DFT results

MgZnSSe (P63mc), at 4 GPa / DD-r²SCANH / calculated band gap: 3.95 eV
Pb2FeNbO6 (#123) / r²SCAN+rVV10 / calculated band gap: 0.00 eV; vs experiment: PbFe0.5Nb0.5O3 (perovskite, Cm): band gap 2.67 eV (ceramic)
Mg3Al3Sb3SO2 (#8) / HSE06 (remark: doubtful: the cell's symmetry or starting geometry may have kept it from a lower structure) / calculated band gap: 0.00 eV
In3AlP2As2 (#160) / r²SCAN / calculated band gap: 0.92 eV
AgSnGaF6 (#149), at the lattice parameters of NaSnGaF6 / HSE06 / calculated band gap: 3.98 eV
ZnIn2SnAs4 (#121) / r²SCAN / calculated band gap: 0.17 eV
Lu3C2 (#164) / MS-B86bl / calculated band gap: 0.00 eV
Sn2GeSi (#25), +1.5% isotropic strain within the (001) plane / WC / calculated band gap: 0.00 eV
Ba2Pd2Si3Ge3 (#5) / LDA / calculated band gap: 0.00 eV
InAlPAs (#156), -1.5% strain applied along the [1-100] axis / HSE06 / calculated band gap: 2.02 eV
ZrTiC2 (#59) / SG4 / calculated band gap: 0.00 eV
B7N4P3 (#119) / evGW0@r²SCAN / calculated band gap: 1.70 eV
ZnSiN2 (#122), (110) biaxial strain, ε_∥ = +2%, ε_⊥ = 0 / HISS / calculated band gap: 5.29 eV
Nb4B2SnGe (#187) / HSEsol / calculated band gap: 0.00 eV
NaZn2GaO4 (I-42m) / HSE06 / calculated band gap: 3.35 eV
BiSb3S4Br4 (P1) / HSE06+D3(BJ) / calculated band gap: 2.06 eV
KRbTl2O2 (#8) / DD-RSH-CAM / calculated band gap: 2.51 eV
ZrV4W (#216), under 3 GPa pressure / PBEsol+DMFT / calculated band gap: 0.00 eV
RbPbI3 (#140) / HSE06 / calculated band gap: 2.10 eV
Cd5S2Se3 (#160), +1% isotropic strain within the (0001) plane / r²SCAN+D4+SOC / calculated band gap: 0.95 eV
TiSn2Se6 (#12), at the lattice parameters of HfSn2Se6 / r²SCAN (remark: doubtful: the gap is so narrow that the bands may be crossed or inverted) / calculated band gap: 0.05 eV
In2PAs (#26) / PBEsol+D3(BJ) / calculated band gap: 0.29 eV
SbTe3 (#123) / N12 / calculated band gap: 0.00 eV
Ga5N3As2 (R3m), at 5 GPa / HSE06 / calculated band gap: 0.00 eV